Calculated properties

crystal  symmetry  case  method  remark  result  observed
CoTe2Zn  P-3m1, trigonal  -0.75% uniaxial strain parallel to [11-20]  rSCAN  -  density of states within about 0.2 eV of the Fermi level 0.714 states/eV per atom; mean Fermi velocity 4.212 10⁵ m/s  -
Co2FeNi  Cmmm, orthorhombic  biaxially strained by -1.5% in the (001) plane, cell otherwise fixed  PBE  -  mean distance to the nearest neighbour 2.460 Å; shortest distance from Fe to its first shell of neighbours 2.460 Å; longest distance from Fe to its first shell of neighbours 2.488 Å  -
BaSnPCl  R3m  -  revTPSS  -  calculated band gap 1.08 eV  -
GeHf2O6  C2, monoclinic  -  PBEsol  -  formation energy -2.83 eV/atom  -
Ni3RuSi8  C2/m, monoclinic  -  PBE  -  density of states within about 0.4 eV of the Fermi level 0.218 states/eV per atom  -
CdZn3O4  I-42m  -  PBEsol  without LO-TO splitting  highest zone-center phonon frequency 520 cm-1  -
GeO4Si  P321, trigonal  -  PBE  -  mean electron effective mass 0.57 m_e  -
Al2NbO12Pb4Ta  I4/mmm, tetragonal  -  MACE-MPA-0 (machine-learned potential)  -  elastic constant C44 101.7 GPa  -
LiAgAsCl  Pmmn  -  PBE+D4  doubtful: the k-mesh, or the interpolation on it, may be too coarse  density of states within about 0.2 eV of the Fermi level 0.220 states/eV per atom  -
C4MoW3  Imm2, orthorhombic  +1.5% uniaxial strain parallel to [100]  optB88-vdW  -  density of states within about 0.2 eV of the Fermi level 0.163 states/eV per atom  -
PdPtS2Se2  P21, monoclinic  +1.5% uniaxial strain parallel to [100]  rev-vdW-DF2  -  energy relative to the unstrained cell 2.030 meV/atom; uniaxial stress, positive in tension 2.086 GPa  -
TaW6  I4/mmm, tetragonal  -  r2SCAN  doubtful  density of states within about 0.2 eV of the Fermi level 0.323 states/eV per atom  -
MoReS4  P-6m2  -  LDA  -  density of states within about 0.2 eV of the Fermi level 0.616 states/eV per atom; largest spin moment on one atom 0.000 μB  -
O6Sb2Sn  R3, rhombohedral  +0.5% uniaxial strain parallel to [11-20]  PBE+D3(BJ)  -  lattice constant c 14.74 Å; density 5.630 g/cm³; mean distance to the nearest neighbour 2.046 Å; shortest distance from Sn to its first shell of neighbours 2.057 Å; longest distance from Sn to its first shell of neighbours 2.209 Å; mean transverse strain -0.216 %  -
hexagonal diamond Si  P63/mmc  +2.4% uniaxial strain along [0001]  modified Tersoff (force field)  without LO-TO splitting  highest zone-center phonon frequency 608 cm-1  unstrained Si (4-layer polytype, P63/mmc): highest zone-centre phonon 516 cm⁻¹ (powder, Raman at room temperature)
SrMgI4  R-3m  -  rev-vdW-DF2  -  volume 38.2 Å³/atom  -
Al5Cu2Ni3  P4/mmm, tetragonal  -  LDA  -  calculated band gap 0.00 eV  -
copper iron tin sulphide (Cu2FeSnS4)  Fmm2, orthorhombic  biaxially strained by +3% in the (001) plane, cell otherwise fixed  PBE  -  net magnetic moment 0.00 μB/atom  -
HfNbTi2Si4  Pmmm  -  PBE  doubtful: it includes the strain energy of another functional's geometry  formation energy -0.45 eV/atom  -
AlAs3B2  P-3m1, trigonal  -  PBE+D3(BJ)  -  lattice constant a 3.362 Å; lattice constant c 19.78 Å; density 4.689 g/cm³; mean distance to the nearest neighbour 2.082 Å; shortest distance from Al to its first shell of neighbours 2.117 Å; longest distance from Al to its first shell of neighbours 2.117 Å  -
LaLuTaNbO8  P2  +2% biaxial strain in the (010) plane  r2SCAN  -  calculated smallest direct gap 4.158 eV  -
ZrNbCrN3  Imm2  -  PBEsol  -  net magnetic moment 0.34 μB/atom  -
CoFe  P-6m2, hexagonal  -0.5% (0001) biaxial strain  PBE  -  lattice constant a 2.487 Å; lattice constant c 4.218 Å; density 8.438 g/cm³; mean distance to the nearest neighbour 2.487 Å; shortest distance from Fe to its first shell of neighbours 2.487 Å; longest distance from Fe to its first shell of neighbours 2.551 Å  unstrained CoFe (wairauite, Pm-3m): density 8.2 g/cm³
BeBrCl  Pbam, orthorhombic  uniaxial ε_[001] = -3%, ε_⊥ = 0  PBE+D3(BJ)  -  mean electron effective mass 0.58 m_e  -
Ge4PdPt3  Pm, monoclinic  -  LAK  doubtful: it includes the strain energy of another functional's geometry  formation energy -0.40 eV/atom  -
KO2Sc  R-3m, rhombohedral  +1.5% uniaxial strain parallel to [1-100]  PBEsol  without LO-TO splitting  highest zone-center phonon frequency 515 cm-1  -
Lu2MgO4  I4/mmm, tetragonal  keeping the MgSc2O4 lattice  LAK  -  mean electron effective mass 0.39 m_e  -
PbSc2Te4  Pnma, orthorhombic  -  r2SCANh  -  calculated smallest direct gap 1.585 eV  -
Cd3HgS3Se  Pm, monoclinic  uniaxial ε_[001] = +3%, ε_⊥ = 0  PBEsol  -  mean distance to the nearest neighbour 2.569 Å; shortest distance from Hg to its first shell of neighbours 2.559 Å; longest distance from Hg to its first shell of neighbours 2.655 Å  -
Ca5O6Zn  P-6m2, hexagonal  -  r2SCAN  -  hole mass (harmonic mean over directions) 3.552 m_e  -
WSeTe  -  sheet, +1% biaxial strain in its plane  Stillinger-Weber (force field)  -  lowest optical phonon at the zone centre (negative if imaginary) 130.5 cm⁻¹  -
Co4GaGe3  R3, rhombohedral  -  CHGNet 0.3.0 (machine-learned potential)  -  volume 12.5 Å³/atom  -